Ga2TeSe in P-3m1 | PBE0@PBE | calculated minimum direct energy gap 1.690 eV; vs lab value: GaTe0.5Se0.5 (alloy, monoclinic, C2/m): band gap 1.8 eV (nanostructure, photoluminescence)
rhombohedral Bi₂Se₃, sheet, 2 layers | PBE0@PBE | calculated minimum direct energy gap 1.557 eV; vs lab value: Bi2Se3 (tetradymite-type layered, R-3m): optical gap 0.82 eV (few layers, film, 2 layers, optical absorption)
ordered Ga₀.₂Al₀.₈P in Imm2, No. 44, (100) face, 5.8 Å film | r²SCAN | calculated minimum direct energy gap 0.873 eV
Ta2O5 in Pmmn | PBE0@PBE | calculated minimum direct energy gap 5.355 eV; vs lab value: Ta2O5 (Amm2): band gap 4.0 eV (powder, diffuse reflectance)
TlF-I, sheet, 1 layer | GGA-PBE | calculated minimum direct energy gap 3.677 eV
LiZnSb in P6₃mc, No. 186, (112̄0) face, 4.3 Å film | GGA-PBEsol | calculated minimum direct energy gap 0.957 eV
YSc₂N₃ in Immm, No. 71, (010) face, 9.4 Å film | HSE | calculated minimum direct energy gap 1.183 eV
Cd₅HgSe₃Te₃ in Cm, No. 8, (010) face, 13.4 Å film | GGA-PBE | calculated minimum direct energy gap 0.899 eV
alpha-GeS, sheet, 3 layers | PBE0@PBE | calculated minimum direct energy gap 2.834 eV; vs lab value: bulk GeS (Pnma): smallest direct gap 1.7 eV (single crystal, 20 K, photoreflectance)
Ti₂Pt₂GeSi in R3m, No. 160, (112̄0) face, 8.3 Å film | r2SCANh (remark: doubtful: the step to a band edge, which was taken from another method's bands, may not hold here) | calculated minimum direct energy gap 0.556 eV
In₂AlP₃ in Imm2, No. 44, (010) face, 6.1 Å film | GGA-PBEsol | calculated minimum direct energy gap 0.927 eV
GeZrO₄ in Cmmm, No. 65, (100) face, 6.6 Å film | GGA-PBEsol | calculated minimum direct energy gap 1.595 eV